Simulation summary

| Compound | Space group | Case | experiment | Method | Curie-Weiss temperature by the fit to orders in HSE06 [K] |
|---|---|---|---|---|---|
| calcium vanadium oxide Ca2VO3 | P-3m1 | transition: Néel | - | HSE06 fit to orders | -595 |
| murdochite-type Ni6MnO8 | - | transition: Curie | - | HSE06 fit to orders | -321 |
| manganese scandium oxide MnSc2O4 | Fd-3m | transition: Néel | - | HSE06 fit to orders | -37 |
| magnesium vanadium fluoride MgVF5 | C2/c | transition: Néel | - | HSE06 fit to orders | -4 |
| manganese gallium selenide | I-4 | transition: Néel | Curie-Weiss temperature -23 K (give or take 2, by magnetic susceptibility, on a powder) | HSE06 fit to orders | -24 |
| manganese iron chromium oxide Mn2FeCr3O8 | R-3m | transition: Néel | - | HSE06 fit to orders | -447 |
| Magnéli phase tetravanadium heptoxide | - | transition: Curie | Curie-Weiss temperature -20 K (fit above the metal-insulator transition) | HSE06 fit to orders | 34 |
| AgSnF6 | P-1 | transition: either | - | HSE06 fit to orders | -4 |